DFT results

Ba<sub>3</sub>In<sub>2</sub>O<sub>6</sub> [I4/mmm] (-2.4% biaxial strain in the (001) plane) was studied in vdW-DF2 (remark: doubtful), where its reflectance at 589 nm equals 13.87 % and its refractive index n (λ = 589 nm) equals 2.174. ZnHfNbC [P2/m] was studied in r2SCAN+SOC, where its density of electronic states g(E) within roughly 0.2 eV on either side of the Fermi level equals 0.498 states/eV per atom. Within optB88-vdW, CuAlBr4 [I-4] (on the lattice of CuGaBr4) (remark: doubtful: it relaxed to a cell whose proportions differ from the given one's by over 8%) is found to have a calculated min. direct gap of 2.335 eV. When unstrained CuAlBr4 (P-42c) is measured, the optical gap is 4.39 eV (powder, diffuse reflectance onset). AgZn<sub>5</sub> [Cmmm] was studied in r²SCAN, where its ρ<sub>calc</sub> equals 8.233 g cm⁻³, its mean NN distance equals 2.695 angstrom, its lattice parameter along the a axis equals 3.868 angstrom, its lattice parameter b equals 11.82 angstrom, its length of lattice vector c equals 3.837 angstrom and its shortest Ag nearest-neighbor distance equals 2.724 angstrom. Within HSE, beta-magnesium pyrovanadate (-1% uniaxial strain along [010]) is found to have a cell volume per atom of 12.1 A^3/atom. In experiments on unstrained Mg2V2O7 (P-1), the volume is 12.13 Å³/atom (diffraction). LaRuPbSi [P2<sub>1</sub>/m] (+1% uniaxial strain along [010]) was studied in r²SCAN, where its cell volume per atom equals 22.5 A^3/atom. Within r2SCAN+D3(BJ), C<sub>8</sub>H<sub>5</sub>NiS<sub>5</sub> [P2<sub>1</sub>] (at 1.5 GPa) is found to have a lowest zone-centre optic mode frequency (negative when imaginary) of 27.62 cm⁻¹. Within MACE-MPA-0 (machine-learned potential), Mg<sub>2</sub>Mn<sub>3</sub>S<sub>2</sub>Te<sub>3</sub> [R3m] is found to have a C<sub>44</sub> of 9.29 GPa, a Poisson's ratio (Voigt–Reuss–Hill average) of 0.345, a polycrystalline longitudinal elastic wave velocity v<sub>l</sub> of 3.887 km s⁻¹, a polycrystalline shear wave velocity of 1.892 km s⁻¹ and an elastic Debye temperature θ<sub>D</sub> of 206.1 K. delafossite GaAgO<sub>2</sub> [R-3m] was studied in SevenNet-l3i5 (machine-learned potential), where its C<sub>44</sub> equals 15.86 GPa and its Poisson's ratio (Voigt–Reuss–Hill average) equals 0.356. ZnTe [P63/mmc] was studied in r²SCAN, where its cell volume per atom equals 23.7 A^3/atom. In experiments on ZnTe (F-43m), the volume is 28.22 Å³/atom (diffraction). MgZn4Se2Te3 [R3m] (-1% uniaxial strain along [11-20]) was studied in r²SCAN, where its mean lateral strain ε<sub>lat</sub> equals 0.274 %. Within GGA-PBEsol, Nb<sub>2</sub>Os<sub>3</sub>Co [R-3m] is found to have a density of electronic states g(E) within roughly 0.2 eV on either side of the Fermi level of 0.993 states/eV per atom. Within SevenNet-0 (machine-learned potential), Mg<sub>2</sub>ZnSe<sub>2</sub>Te [I-4m2] is found to have an incompressibility of 45 GPa. CaZn<sub>3</sub>O<sub>4</sub> [Cm] was studied in r²SCAN, where its ρ<sub>calc</sub> equals 4.737 g cm⁻³, its mean NN distance equals 1.999 angstrom, its lattice parameter along the a axis equals 12.14 angstrom, its lattice parameter b equals 3.383 angstrom, its length of lattice vector c equals 5.794 angstrom and its angle between the a and c axes of the conventional cell equals 117.8 deg. Within PET-MAD-S 1.6 (machine-learned potential), Ge<sub>4</sub>SeTe<sub>3</sub> [Pm] is found to have a lowest zone-centre optic mode frequency (negative when imaginary) of 59.18 cm⁻¹. Ca<sub>2</sub>CoZnO<sub>6</sub> [C2/m] (on the lattice of Ca2IrZnO6) was studied in GGA-PBEsol, where its net spin moment equals 0.30 μ_B/atom.